First-principles data

formula	symmetry	case	theory	remark	result	measured
silver cadmium vanadium telluride (Ag2CdVTe4)	I-42m, no. 121	under uniaxial strain of -1% in the [001] direction	SevenNet-0 (machine-learned potential)	-	lowest optical phonon at the zone centre (negative if imaginary) 25.53 cm⁻¹	-
MgAl4	I4/m	-	DFT-LDA	-	density of states within about 0.2 eV of the Fermi level 0.426 states/eV per atom	-
WK2O2F4	C2/m, no. 12	-	GGA-PBEsol	-	mean electronic relative permittivity 2.623; long-wavelength refractive index (mean over directions) 1.620	-
VCu3S2Te2	Cmm2, no. 35	-	GGA-PBEsol	-	formation energy -0.42 eV per atom	-
LaGaSe2	Pm	-	GGA-PBEsol	-	formation energy -1.42 eV per atom	-
mercury gallium bismuth telluride (HgGa4Bi4Te)	R3m, no. 160	-	HISS	-	volume 31.9 Å³ per atom	-
cobalt copper nitride (Co3CuN)	Pm-3m, no. 221	-	HSE	-	net magnetic moment 1.09 μB per atom	-
Ba2AuAs	Fm-3m	-	PET-OMat-S (machine-learned potential)	-	mean lattice thermal conductivity at 300 K 0.808 W/(m K); mean lattice thermal conductivity at 300 K with a single isotope of each element 0.809 W/(m K)	-
Sr2AsBr	R-3m, no. 166	+3.6% biaxial strain parallel to (0001)	vdW-DF-cx	-	energy relative to the unstrained cell 15.09 meV/atom; mean in-plane stress, positive in tension 2.041 GPa	-
Rb3KCl4F4	Amm2, no. 38	-	HSE	-	density 2.832 g/cm³; mean distance to the nearest neighbour 2.421 Å; lattice constant a 5.621 Å; lattice constant b 5.620 Å; lattice constant c 19.06 Å; mean distance from Rb to its 5 nearest neighbours 2.816 Å	-
calcite-type MgCO3	-	-	r²SCAN	-	volume 9.2 Å³ per atom	volume 9.30 Å³/atom (diffraction)
magnesium mercury sulfide (MgHgS2)	I-42d, no. 122	-	AM05	-	mean electron effective mass 0.17 electron masses	-
manganese nickel phosphide (MnNiP4)	P2/m, no. 10	-	r²SCAN	-	mean distance from the Ni site to its 6 nearest neighbours 2.291 Å	-
Cr2Zr2Sc4ON	I4/mmm, no. 139	-	PET-OMat-S (machine-learned potential)	without LO-TO splitting	highest zone-center phonon frequency 474 cm⁻¹	-
ZrHfSe2Te2	C2/m, no. 12	-1.6% biaxial strain parallel to (100)	r²SCAN+D3(BJ)	-	density of states within about 0.2 eV of the Fermi level 0.123 states/eV per atom; energy relative to the unstrained cell 5.158 meV/atom; mean in-plane stress, positive in tension -1.780 GPa	-
rubidium indium sulfide (RbInS2)	I4/mcm, no. 140	-	TASK	doubtful	mean electron effective mass 0.42 electron masses	-
KRbZrClI3Br2	P1	-	GGA-PBEsol	-	formation energy -1.62 eV per atom	-
TaAu	P4/nmm	-	AM05	doubtful: it includes the strain energy of another functional's geometry	formation energy -0.11 eV per atom	-
WReS2Se2	Cm, no. 8	-	r²SCAN+SOC	-	density of states within about 0.2 eV of the Fermi level 0.404 states/eV per atom	-
MgF2	Pa-3	at 8 GPa	r²SCAN	-	lattice constant a 4.823 Å; density 3.689 g/cm³; mean distance to the nearest neighbour 1.970 Å; shortest distance from Mg to its first shell of neighbours 1.970 Å; longest distance from Mg to its first shell of neighbours 1.970 Å; change in volume -5.688 %	MgF2 (sellaite, P42/mnm) at ambient pressure: density 3.148 g/cm³
Y2InCu3O6	C2/m	at 4 GPa	DD-RSH-CAM+SOC	-	theoretical band gap 4.19 eV	-
zinc bismuth fluoride (ZnBi2F8)	C2/m, no. 12	-	SevenNet-l3i5 (machine-learned potential)	-	volume 14.9 Å³ per atom	-
intermetallic CaAu5	F-43m, no. 216	-	PET-OMAD-S (machine-learned potential)	-	volume 19.1 Å³ per atom	-
Hf3CO2	I4/mmm, no. 139	-	r²SCAN	doubtful: two programs disagree under PBEsol	Drude plasma energy (mean over directions) 6.559 eV; Drude plasma energy (along c) 3.889 eV; resistivity times mean free path, ρλ (mean over directions) 9.461 10⁻¹⁶ Ω m²; resistivity times mean free path, ρλ (in the basal plane) 7.563 10⁻¹⁶ Ω m²; resistivity times mean free path, ρλ (along c) 19.00 10⁻¹⁶ Ω m²	-
intermetallic WRu3	Pm-3m, no. 221	-	WC	-	density of states within about 0.2 eV of the Fermi level 0.884 states/eV per atom; mean Fermi velocity 4.973 10⁵ m/s	-
Cs2LiAlCl6	P-3m1	-	r²SCAN-L	-	volume 26.4 Å³ per atom	-
BaCaAg2As2	P-3m1	+1% biaxial strain in the (11-20) plane	GGA-PBEsol	-	energy relative to the unstrained cell 1.387 meV/atom; mean in-plane stress, positive in tension 0.993 GPa	-
CsClBr6	R-3m, no. 166	-	GGA-PBEsol	-	hole mass (harmonic mean over directions) 2.384 m_e; shear modulus (Hill average) 3.46 GPa; Young's modulus (Hill average) 9.30 GPa; Poisson's ratio (Hill average) 0.344; longitudinal speed of sound in a polycrystal 1.976 km/s	-
zinc-blende MgSe	F-43m	+1.5% biaxial strain in the (001) plane	r²SCAN+D3(BJ)	-	energy relative to the unstrained cell 1.579 meV/atom; mean in-plane stress, positive in tension 0.638 GPa	-
CaGa2O4	P21	-	r²SCAN	-	static dielectric constant 9.9	CaGa2O4 (phase not stated): static permittivity 10.6 (ceramic, at microwave frequency, sintered at 1275 C)
Mg3ZnO4	P3m1	-	BLYP	-	volume 12.6 Å³ per atom	-
PbZn3Hg2S5Se	Cm	-	GGA-PBEsol	-	volume 23.2 Å³ per atom	-